Simulation summary

[DFT-PBEsol] millerite (NiS): enthalpy of formation = -0.47 eV/atom; vs measured: formation enthalpy -82 kJ/mol (millerite, 298.15 K)
[LAK] Cs3SbAsI9 in P3m1 (remark: doubtful: it includes the strain energy of another functional's geometry): enthalpy of formation = -1.14 eV/atom
[vdW-DF2] HfZrGeSiO8 in Pm: enthalpy of formation = -2.84 eV/atom
[PBEsol+D3(BJ)] rhombohedral Al2NP in R3m (remark: doubtful: it includes the strain energy of another functional's geometry): enthalpy of formation = -0.67 eV/atom
[DFT-PBE] geikielite (MgTiO3) in R-3: enthalpy of formation = -2.93 eV/atom; vs measured: formation enthalpy -1570 kJ/mol (298 K, Kubaschewski's thermochemical tables)
[PET-MAD-S 1.6 (machine-learned potential)] trigonal ZnSiN2 in P3m1: enthalpy of formation = -0.68 eV/atom
[SCAN] monoclinic ordered Si0.5Sn0.375Ge0.125 in Pm (remark: doubtful: it includes the strain energy of another functional's geometry): enthalpy of formation = 0.17 eV/atom
[MS2] rhombohedral LaScSb2O6 in R3m (remark: doubtful: it includes the strain energy of another functional's geometry): enthalpy of formation = -2.37 eV/atom
[PBE+D3(BJ)] SnMoS2Se2 in Cm: enthalpy of formation = -0.37 eV/atom
[PET-OMAD-S (machine-learned potential)] hexagonal Hf2S in P6_3/mmc: enthalpy of formation = -1.12 eV/atom
[r2SCAN+rVV10] trigonal Mg3ICl5 in P31m: enthalpy of formation = -2.07 eV/atom
[r2SCAN+D4] cubic ordered KBr0.25Cl0.75 in Im-3m: enthalpy of formation = -2.16 eV/atom
[revTPSS] rhombohedral ordered Mg0.5Hg0.5Te in R3m (remark: doubtful: it includes the strain energy of another functional's geometry): enthalpy of formation = -0.49 eV/atom
[PBE+D3(BJ)] Ga3Se2S in Cm: enthalpy of formation = -0.62 eV/atom
[SevenNet-0+D3(BJ) (machine-learned potential)] rhombohedral ordered Mg0.5Cd0.5SnO3 in R3: enthalpy of formation = -1.89 eV/atom
[PET-MAD-S 1.6 (machine-learned potential)] monoclinic Nb2W2Mo in C2/m: enthalpy of formation = -0.03 eV/atom